formula  symmetry  system  experimental value  method  remark  result
trigonal ordered Sn$_{0.25}$Si$_{1.25}$Ge$_{0.5}$C  No. 156  N-for-C substitution (site 4 of 4), substitution level 1/12  -  GFN1-xTB (tight binding)  -  density of states within about 0.4 eV of the Fermi level 0.169 states/eV per atom
CdI2-type iron dibromide  No. 164  Ag-for-Fe substitution, 25% Ag doping  -  vdW-DF  -  density of states within about 0.4 eV of the Fermi level 0.783 states/eV per atom; spin polarisation near the Fermi level -78.23 %; net spin moment of the cell 13 μB; largest spin moment on one atom 3.600 μB
cubic Laves phase Au$_2$Bi  -  Ag-for-Bi substitution, substitution level 1/8  -  PBE  -  lattice constant a 8.040 Å; mean distance from the doped site to its 16 nearest neighbours 3.326 Å; change in volume per atom -1.540 %
orthorhombic Ta$_2$VC$_3$(001) surface  No. 71  4.6 Å thick film  -  PBEsol  -  density of states within about 0.2 eV of the Fermi level 0.721 states/eV per atom
trigonal ZrTi$_2$N$_3$  No. 164  Mo-for-Ti substitution, substitution level 1/8  -  PBEsol  doubtful: it includes the strain energy of another functional's geometry  substitution energy 3.00 eV
orthorhombic MnCoPd$_2$(110) surface  No. 47  6.7 Å thick film  -  PET-OMat-S (machine-learned potential)  -  surface energy 1.46 J/m²
Heusler LiPd$_2$Ga  -  neutral antisite Pd on the Li sublattice, supercell size: 32 atoms  -  AM05  doubtful  density of states within about 0.4 eV of the Fermi level 0.367 states/eV per atom
orthorhombic GeSi$_5$(010) surface  No. 44  11.7 Å slab, dangling bonds saturated with H  -  PBE  -  ionization energy 4.59 eV
cubic Re$_{24}$Ti$_5$  No. 217  neutral vacant Ti site (next to 15 Re and 1 Ti), supercell size: 29 atoms  -  PBEsol  -  mean outward shift of the defect site's first shell of neighbours -0.025 Å; largest shift of a host atom 0.130 Å
VTaC2  P-6  -  -  PBE  -  lattice constant a 5.095 Å; lattice constant c 5.893 Å; density 9.623 g/cm³; mean distance to the nearest neighbour 2.075 Å; mean distance from V to its 3 nearest neighbours 2.052 Å
trigonal InAl$_2$Sb$_3$  No. 156  -  -  r2SCAN  -  formation energy -0.24 eV per atom
hexagonal indium(II) telluride (InTe)  No. 194  ultrathin sheet, number of layers: 2  -  PBE+D3(BJ)  -  electron affinity 4.10 eV
rhombohedral ordered CdS$_{0.2}$Se$_{0.8}$  No. 160  -  -  SevenNet-l3i5 (machine-learned potential)  -  elastic constant C44 12.46 GPa
Al5P3As2  R3m  Sn substituting for As (site 1 of 2), 1 in 8  -  PBE  doubtful: the moment doesn't fit the electron count, so bands are partly filled on this k-mesh  calculated widest gap near the Fermi level 0.201 eV; calculated gap between filled and empty levels 0.000 eV
monoclinic Sc$_2$AlB$_5$N$_8$  No. 8  -  -  r2SCAN  -  volume 8.9 Å³ per atom
HfSeTe  -  I substituting for Te in a sheet, 14.3% I  -  PBEsol  doubtful  net spin moment of the cell 0.016 μB; largest spin moment on one atom 0.001 μB
BiSbS$_3$  -  neutral vacant Sb site in a sheet, relative to the pure elements, supercell of 20 atoms  -  r2SCAN  -  formation energy 3.12 eV
orthorhombic MgSiN2  Pna21  (100) surface, 5.3 Å film  bulk MgSiN2 (wurtzite-type superstructure, orthorhombic, Pna21): band gap 5.6 eV (powder, X-ray absorption and emission spectroscopy)  AM05  -  calculated band gap 2.56 eV
GeBiTe2  R-3m  -  -  PET-OMAD-S (machine-learned potential)  without LO-TO splitting  highest zone-center phonon 130 cm⁻¹
tetragonal germanium(IV) oxide (GeO$_2$)  No. 96  (100) facet, 10.0 Å thick film  -  PW91  -  electron affinity 5.24 eV
orthorhombic LaLuZr$_2$O$_7$  No. 74  -  -  r²SCAN+rVV10  -  formation energy -3.81 eV per atom
gallium monoarsenide (GaAs)  -  (110) facet, 10.2 Å thick film  electron affinity 4.07 eV (single crystal, (110) face, photoelectric threshold minus gap)  PBE  -  electron affinity 4.07 eV
Tl2CO  P3m1  (11-20) surface, 5.8 Å film  -  MACE-MPA-0 (machine-learned potential)  -  surface energy 0.57 J/m²
monoclinic Mo$_3$Ag$_2$(100) surface  No. 12  20.4 Å thick film  -  r2SCAN  -  calculated band gap 0.00 eV